Simulation summary

| Formula | Symmetry | Case | expt. | Theory | Remark | Result |
|---|---|---|---|---|---|---|
| trigonal GaAl$_{2}$B$_{3}$Sb$_{6}$ | P3m1 | - | - | AM05 | - | cell volume per atom 23.2 Å³/atom |
| cadmoselite (cadmium selenide) | - | uniaxial strain ∥ [0001]: +1.5% | - | PBE+D3 | - | frequency of the lowest Γ-point optical mode (negative values denote imaginary frequencies) 27.08 cm^-1 |
| tungsten disulphide | - | freestanding sheet | - | revPBE | - | EA 3.88 eV |
| Sr3Sn2Te7 | I4/mmm | at 2 GPa | - | LDA | doubtful | density of states N(E) averaged over approximately E$_{F}$ ± 0.4 eV 0.378 states/eV per atom |
| VNbSe4 | P21/c | - | - | r²SCAN | - | avg. NN distance at the Se site (3 neighbors) 2.558 angstrom |
| wolframite-type ScTaO4 | P2/c | - | - | PBE | doubtful | harmonic mean of the directional hole effective masses 3.175 m₀ |
| Sb | Pm-3m | at 1.5 GPa | - | LDA | - | density of states N(E) averaged over approximately E$_{F}$ ± 0.2 eV 0.459 states/eV per atom; mean Fermi speed 16.44 10⁵ m/s |
| trigonal tellurium | P3$_{2}$21 | at 1 GPa | Te (P3121) at ambient pressure: volume 33.99 Å³/atom (diffraction) | LDA | - | cell volume per atom 30.2 Å³/atom |
| rhombohedral YSc$_{2}$Ga$_{2}$N$_{5}$ | R3m | - | - | MACE-MPA-0 (machine-learned potential) | without LO-TO splitting | highest-frequency Γ mode without LO–TO splitting 581 cm^-1 |
| In3P2As | Cc | - | - | HSE06@PBE | - | theoretical E$_{gap}$ 0.96 eV |
| monoclinic NaYC$_{2}$O$_{6}$ | C2 | - | - | PBE | - | theoretical smallest valence-to-conduction band gap at the same k-point 4.664 eV |
| face-centered cubic cadmium metal | - | - | - | r²SCAN | - | density of states N(E) averaged over approximately E$_{F}$ ± 0.2 eV 0.366 states/eV per atom |